{"compound": "CuPt-ordered GaAs0.5Sb0.5", "system": "(0001) biaxial strain, ε = -0.75%", "method": "DFT-PBEsol", "calculated energy gap [eV]": 0.00, "observed": "unstrained GaAs0.5Sb0.5 (alloy, F-43m): band gap = 0.81 eV"}
{"compound": "PtNi5", "space_group": "#164", "method": "DFT-r2SCAN", "calculated energy gap [eV]": 0.00}
{"compound": "BaPt2S3", "space_group": "#92", "system": "(001) biaxial strain, ε = +0.8%", "method": "DFT-PBE", "calculated energy gap [eV]": 0.96}
{"compound": "SrCa6Ge", "space_group": "P4/mmm", "method": "DFT-PBE", "calculated energy gap [eV]": 0.00}
{"compound": "ordered W0.25Mo0.75S1.25Se0.75", "space_group": "#8", "system": "+1.5% biaxial strain in (100), no Poisson relaxation", "method": "PBE+D3(BJ)", "calculated energy gap [eV]": 0.74}
{"compound": "MoWO6", "space_group": "P4mm", "system": "+3% uniaxial strain along [100]", "method": "DFT-PBEsol", "remark": "doubtful: the gap is so narrow that the bands may be crossed or inverted", "calculated energy gap [eV]": 0.08}
{"compound": "NiIr", "space_group": "Pm-3m", "system": "at 1.5 GPa", "method": "DFT-PBEsol", "calculated energy gap [eV]": 0.00}
{"compound": "WSe3", "space_group": "#130", "method": "DFT-PBE", "calculated energy gap [eV]": 0.52}
{"compound": "FePdAs2Se2", "space_group": "P21", "system": "at 5 GPa", "method": "DFT-r2SCAN", "calculated energy gap [eV]": 0.49}
{"compound": "wurtzite BP", "method": "GW (G0W0 from PBE)", "calculated energy gap [eV]": 1.65, "observed": "BP (zinc blende, F-43m): band gap = 2.02 eV (single crystal, 298 K, indirect, photo-emf at Au contact)"}
{"compound": "GaAl2Sb3", "space_group": "#156", "system": "(10-10) biaxial strain, ε = +1.6%", "method": "GW (G0W0 from PBE)", "calculated energy gap [eV]": 0.88}
{"compound": "Sc3C2F", "space_group": "#164", "system": "P3m1 site ordering, fraction of unlike pairs = 33%", "method": "DFT-PBEsol", "calculated energy gap [eV]": 0.33}
{"compound": "SrCaNi5Zn5", "space_group": "#35", "system": "+3% [100] uniaxial strain, lateral dimensions fixed", "method": "DFT (LDA)", "calculated energy gap [eV]": 0.00}
{"compound": "Nb4AsP3", "space_group": "C2", "system": "+1.5% biaxial strain in the (010) plane", "method": "DFT-PBEsol", "calculated energy gap [eV]": 0.00}
{"compound": "double perovskite Ba2ZnOsO6", "system": "at 3 GPa", "method": "HSEsol", "calculated energy gap [eV]": 0.00}
{"compound": "RuPt", "space_group": "#123", "system": "(001) biaxial strain, ε = -0.8%", "method": "rSCAN", "calculated energy gap [eV]": 0.00}
{"compound": "Ba2ScTaO6", "space_group": "Fm-3m", "system": "on the lattice of Ba2YTaO6", "method": "DFT-HSE06", "calculated energy gap [eV]": 4.49, "observed": "unstrained Ba2ScTaO6 (Fm-3m): band gap = 4.66 eV (powder, diffuse reflectance)"}
{"compound": "HfSn3O8", "space_group": "#115", "method": "HSE06@PBE", "calculated energy gap [eV]": 2.51}
{"compound": "SrAl2ZrO6", "space_group": "#44", "system": "(001) biaxial strain, ε = +0.8%", "method": "RPBE", "calculated energy gap [eV]": 3.50}
{"compound": "YSc4AlN6", "space_group": "#8", "method": "DFT-HSE06", "calculated energy gap [eV]": 1.25}
{"compound": "ordered Si0.5Ge0.5", "space_group": "#8", "method": "DFT-HSE06", "calculated energy gap [eV]": 1.10, "observed": "Si0.5Ge0.5 (alloy, amorphous): optical gap = 1.45 eV (film, hydrogenated a-Si,Ge:H, about 50 at.% Ge, glow discharge, Tauc plot)"}
{"compound": "AlWN2", "space_group": "#164", "method": "SCAN", "calculated energy gap [eV]": 0.00}
{"compound": "ordered In0.5Ga0.5P0.5Sb0.5", "space_group": "#160", "system": "+3% axial strain in the [11-20] direction", "method": "DFT-PBE", "calculated energy gap [eV]": 0.00}
{"compound": "ordered Sn0.5Ge0.5Te", "space_group": "#166", "method": "DFT-PBEsol", "remark": "doubtful: the gap is so narrow that the bands may be crossed or inverted", "calculated energy gap [eV]": 0.07}
{"compound": "MgInAlO4", "space_group": "#74", "method": "DFT-PBE", "calculated energy gap [eV]": 2.75}
{"compound": "ordered In0.25Ga0.25Al0.5N", "space_group": "#111", "method": "DFT-r2SCAN", "calculated energy gap [eV]": 2.44}
{"compound": "BaSn3O4", "space_group": "#8", "system": "at the lattice parameters of PbSn3O4", "method": "HSE03", "calculated energy gap [eV]": 1.09}
{"compound": "GeSi11", "space_group": "C2", "system": "+0.75% shear strain between [100] and [010]", "method": "HSE06@PBE", "calculated energy gap [eV]": 1.10}
{"compound": "PtNi3Ti2Si2", "space_group": "#6", "system": "+1.2% axial strain in the [001] direction", "method": "rSCAN", "calculated energy gap [eV]": 0.00}
{"compound": "MgCdZnO3", "space_group": "#156", "system": "+4.5% axial strain in the [0001] direction", "method": "GW (G0W0 from PBE)", "calculated energy gap [eV]": 0.95}
{"compound": "ordered Cd0.5Hg0.5Br2", "system": "sheet, uniaxial strain of +3.2% in the sheet plane, transverse to the shortest primitive vector", "method": "DFT-PBE", "calculated energy gap [eV]": 2.11}
{"compound": "Ba2SrO3", "space_group": "#164", "method": "GW (G0W0 from PBE)", "calculated energy gap [eV]": 3.79}